First-principles data

SnGeSi6 (C2, no. 5), I-4 order by r²SCAN -> V/N 22 Å³/atom
Pd3Ni3GeSi5 (P4mm, no. 99), -2.4% uniaxial strain along [110] by r2SCAN+rVV10 -> V/N 13 Å³/atom
Ga2As2Se3Te3 (P2/m, no. 10), +0.5% uniaxial strain along [010] by r²SCAN -> V/N 26 Å³/atom
Ti3Mo2Cu (P-3m1, no. 164) by MACE-MPA-0 (machine-learned potential) -> V/N 15 Å³/atom
rock-salt yttrium nitride (Fm-3m, no. 225), -0.5% biaxial strain in the (111) plane by MACE-MPA-0+D3(BJ) (machine-learned potential) -> V/N 14 Å³/atom; vs expt.: unstrained YN (Fm-3m): volume 14.50 Å³/atom (diffraction)
Ba2Nb5O9 (P4/mmm, no. 123), +1% biaxial strain in the (001) plane by PET-OMat-S (machine-learned potential) -> V/N 14 Å³/atom; vs expt.: unstrained Ba2Nb5O9 (P4/mmm): volume 13.29 Å³/atom (diffraction)
rock-salt AgF (Fm-3m) by PET-MAD-S 1.6 (machine-learned potential) -> V/N 15 Å³/atom; vs expt.: volume 14.89 Å³/atom (diffraction)
Nb4Mn3Fe (Pmmm, no. 47), +0.8% biaxial strain in the (010) plane by PBEsol -> V/N 14 Å³/atom
Cd2Hg3S2Te3 (Imm2), at 6 GPa by PBEsol -> V/N 23 Å³/atom
GaAl4As5 (I-4m2), +1% uniaxial strain along [110] by HSE06 -> V/N 23 Å³/atom
Y3Ni2AgAl3 (P-62m, no. 189) by PBEsol -> V/N 19 Å³/atom
Al5N2P2Sb (R3m, no. 160) by PBEsol -> V/N 17 Å³/atom
InPt5Pd2 (I4/mmm, no. 139) by HSE06 -> V/N 16 Å³/atom
LiTiPb2O6 (R3, no. 146), -3% uniaxial strain along [1-100] by r²SCAN -> V/N 12 Å³/atom
Eu2STe (P4/mmm, no. 123), +2% uniaxial strain along [100] by r²SCAN -> V/N 31 Å³/atom
Hf9Ni11 (I4/m), at 6 GPa by r²SCAN -> V/N 15 Å³/atom
Mg3Cd3S4Se2 (P3m1, no. 156), -1.5% biaxial strain in the (0001) plane by HSE06 -> V/N 25 Å³/atom
TiAg2Al (Fm-3m) by MS2 -> V/N 16 Å³/atom
NaAlSTe (I212121, no. 24) by PET-OMat-S (machine-learned potential) -> V/N 28 Å³/atom
Cd2Mg3S3Se2 (Imm2), -0.8% biaxial strain in the (010) plane by PBEsol -> V/N 25 Å³/atom
Ti2NbSb (Ama2), -2.25% biaxial strain in the (001) plane by PBEsol -> V/N 17 Å³/atom
6R-tantalum diselenide by r2SCAN+rVV10 -> V/N 22 Å³/atom; vs expt.: TaSe2 (P63/mmc): volume 21.58 Å³/atom (diffraction)
BiGaO2S (P4mm, no. 99) by HSE06 -> V/N 16 Å³/atom
ZrNiGe (P4/nmm, no. 129), at 15 GPa by r²SCAN -> V/N 15 Å³/atom
K2MgZrSe3S (Pm, no. 6) by r²SCAN -> V/N 25 Å³/atom
Ti2SiGe (Pmmm, no. 47) by PBEsol -> V/N 15 Å³/atom
tin nitride (Pnma, no. 62) by GAM -> V/N 14 Å³/atom
CsRbBrI (P4/mmm) by PET-OMAD-S (machine-learned potential) -> V/N 49 Å³/atom
LaZnGa (Ima2, no. 46) by PBEsol -> V/N 22 Å³/atom
BaCu2Sn2 (P4/nmm, no. 129) by PET-OMat-S (machine-learned potential) -> V/N 24 Å³/atom
Mg3MnO4 (Pmmm, no. 47) by r²SCAN -> V/N 10 Å³/atom
FeNiF6 (R-3), at 4 GPa by PBEsol -> V/N 11 Å³/atom